DFT-PBEsol run on Cs3FeBr5 [I4/mcm] finished: highest spin moment of any atom = 3.322 Bohr magnetons
vdW-DF-C09 run on Cs2NiBr5 (1 0 0) surface [I4mm], 7.5 Å thick finished: highest spin moment of any atom = 0.657 Bohr magnetons
r2SCAN+rVV10 run on ZnVO3 (0 0 1) surface [P-1], 5.0 Å thick finished: highest spin moment of any atom = 0.775 Bohr magnetons
DFT-HSE06 run on rhombohedral CrCl3 [R-3] finished: highest spin moment of any atom = 3.007 Bohr magnetons; vs experiment: ordered moment 2.86 μB (single crystal, for Cr, 5.5 K, single-crystal neutron diffraction)
WC run on Ca2CoTeO6 (0 1 0) surface [P21/c], 8.4 Å thick finished: highest spin moment of any atom = 2.678 Bohr magnetons
DFT-r2SCAN run on Cs2MoOF5 (1 0 0) surface [I4mm], 9.7 Å thick finished: highest spin moment of any atom = 0.534 Bohr magnetons
DFT-r2SCAN run on TaMn3 [P3m1], V_Mn^0 (site 2 of 5), 36-atom host supercell (remark: not the ground state; doubtful) finished: highest spin moment of any atom = 3.642 Bohr magnetons
DFT-r2SCAN run on BaRh2F12 [P-1] finished: highest spin moment of any atom = 1.056 Bohr magnetons
r2SCAN+rVV10 run on MnGa2Se4 [I-4] finished: highest spin moment of any atom = 4.415 Bohr magnetons; vs experiment: ordered moment 4.8 μB (for Mn, neutron powder diffraction at 4.2 and 3 K)
DFT-r2SCAN run on H2NiC2N4 [Pnnm] finished: highest spin moment of any atom = 1.628 Bohr magnetons
DFT-HSE06 run on TiIrCoSi (1 1 0) surface [F-43m], 10.4 Å thick (remark: not the ground state) finished: highest spin moment of any atom = 1.768 Bohr magnetons
DFT-PBEsol run on AgCu2BiF8 [I-4] finished: highest spin moment of any atom = 0.662 Bohr magnetons
AM05+SOC run on PtCoO2 [R-3m], Re_Co, 1 in every 7 substituted finished: highest spin moment of any atom = 1.658 Bohr magnetons, magnitude of the largest atomic orbital magnetic moment = 0.026 Bohr magnetons
r2SCAN+rVV10 run on Li3VOF5 [P1] finished: highest spin moment of any atom = 0.802 Bohr magnetons
DFT-r2SCAN run on Be16PO15 [Cm] finished: highest spin moment of any atom = 0.310 Bohr magnetons
DFT-HSE06 run on In2S2Se, Sb_Se in a sheet, Sb doping level: 11.1% finished: highest spin moment of any atom = 0.334 Bohr magnetons
N12 run on CrPd2O6 [C2/m], sheet, 1 layer finished: highest spin moment of any atom = 1.950 Bohr magnetons
DFT-PBEsol run on RbCl [R3m], S_Cl (site 2 of 2), 1 in every 14 substituted (remark: doubtful: two programs disagree under PBEsol) finished: highest spin moment of any atom = 0.803 Bohr magnetons
r2SCAN+rVV10 run on CoTcCl6 [P-31m] finished: highest spin moment of any atom = 2.539 Bohr magnetons
DFT-r2SCAN run on CoC4N2H4Cl2 [Cmmm], 2D form, 1 monolayer finished: highest spin moment of any atom = 2.595 Bohr magnetons
WC run on Cs2MnCl6 [Fm-3m] finished: highest spin moment of any atom = 2.925 Bohr magnetons
DFT-r2SCAN run on CoTiRhSe4 [Cm] finished: highest spin moment of any atom = 1.752 Bohr magnetons
HISS run on CoCuO3 (11-20) surface [R-3], 4.8 Å thick finished: highest spin moment of any atom = 1.890 Bohr magnetons
r2SCAN+rVV10 run on Ag2FeSnSe4 [Pmn21] finished: highest spin moment of any atom = 3.392 Bohr magnetons
MS0 run on Ca2AlCrF10 [P-1] finished: highest spin moment of any atom = 2.817 Bohr magnetons
DFT-r2SCAN run on Na3TeH [Pm-3m], Sb substituting for Te, 1 in 8 (remark: doubtful) finished: highest spin moment of any atom = 0.520 Bohr magnetons
DFT-r2SCAN run on Cs2UBr6 [Fm-3m] finished: highest spin moment of any atom = 2.110 Bohr magnetons
DFT-PBEsol run on Rb2ScInCl6 [R-3], H_i^0, 30-atom host supercell (remark: doubtful: the result may have an error that comes from the set-up or the analysis) finished: highest spin moment of any atom = 0.174 Bohr magnetons
Hartree-Fock run on CdZn5S5Se [R3], Cu_i^0, 24-atom host supercell finished: highest spin moment of any atom = 0.174 Bohr magnetons
DFT-PBEsol run on NaGdSe2 (11-20) surface [R-3m], 8.3 Å thick finished: highest spin moment of any atom = 6.934 Bohr magnetons
DFT-PBEsol run on CsCrVCl6 [P312] finished: highest spin moment of any atom = 3.030 Bohr magnetons
r2SCAN+rVV10 run on KMnCl3 [I4/mcm] finished: highest spin moment of any atom = 4.487 Bohr magnetons; vs experiment: KMnCl3 (β, Pnma): ordered moment 3.78 μB (for Mn, spiral magnetic structure)